Simulation summary

[LDA] HfPtS₃Te [P3m1], on the lattice of HfSnS3Te: calculated electronic band gap = 0.39 eV
[v2-sregTM] Br₂CSe₄ [Pna2₁], +1.5% uniaxial strain along [010]: electron effective mass = 0.55 m₀
[RPA@r²SCAN] LiNbO3-type ZnGeO3 [R3c]: E_f = -1.77 eV/atom
[GGA-PBEsol] NdCuGa3 [I4mm]: mean atomic volume = 18.1 Å³/atom [experiment: volume = 18.29 Å³/atom (200 K, diffraction)]
[HSE06] AlGaK₄Li₂P₄ [I222], at 6 GPa: largest Ga–ligand distance in the first coordination shell = 2.389 angstrom, volume strain ε_V = -12.94 %
[GGA-PBEsol] Co₃IrMo₁₂ [Fm3̄]: magnetization M = 0.24 μB per atom
[PET-OMat-S (machine-learned potential)] CN₂NbTi₃ [Imm2]: B_0 = 222 GPa
[HSE06] tetragonal AgGaS₂, +2% uniaxial strain along [100]: calculated electronic band gap = 2.27 eV [experiment: unstrained AgGaS2 (I-42d): band gap = 2.7 eV]